Simulation summary

cubic columbium carbide was studied in HSE06, where its computed band gap equals 0.00 eV. Measurements on NbC (Fm-3m) find a band gap of 0 eV (a metal, no gap).
Within r²SCAN, CaB2Se4 [I4/m] is found to have an effective mass of electrons of 0.86 m_e.
silver bismuth sulfide (AgBiS) [#1] was studied in PBEsol, where its enthalpy of formation equals -0.06 eV per atom.
CuBSSe [Cc] (at 8 GPa) was studied in PBEsol, where its effective mass of electrons equals 0.41 m_e.
Within HISS, D019 MoCo3 (-1% uniaxial strain along [1-100]) is found to have a DOS near E_F (about ±0.2 eV) of 0.395 states/eV per atom, a spin polarisation near the Fermi level of 17.85 % and a largest on-site spin moment of 1.973 Bohr magnetons.
Within GW (G0W0 from PBE), β-indium(II) selenide [#194] is found to have a computed lowest direct bandgap of 1.225 eV. When it is measured, the band gap is 1.34 eV (12 K, photoluminescence).
Within r²SCAN, MgSc2Se4 [P-42m] is found to have a volume per atom of 29.3 Å³ per atom.
Within r2SCAN+SOC, In3GeN [#221] (at 12 GPa) is found to have a volume per atom of 18.0 Å³ per atom.
Within PBEsol+DMFT, titanium indium aluminum oxide (TiIn2AlO6) [#146] (-2% biaxial strain in the (0001) plane) is found to have a largest lasting magnetic moment of any d shell in the paramagnetic regime of 0.963 Bohr magnetons and a largest instantaneous d-electron local moment of 1.335 Bohr magnetons.
niobium chromium aluminum carbide (NbCr3Al2C2) [#156] was studied in PET-OMat-S (machine-learned potential), where its min. optical phonon freq. at Γ (imag. as negative) equals 89.47 1/cm.
Within GFN1-xTB (tight binding), the Ag-Ga compound Ag8Ga [#139] is found to have a volume per atom of 18.7 Å³ per atom.
Within vdW-DF2, K3Ag2AuAs2 [P1] (remark: doubtful: it includes the strain energy of another functional's geometry) is found to have an energy relative to the C2/m ordering of 1.382 meV atom⁻¹.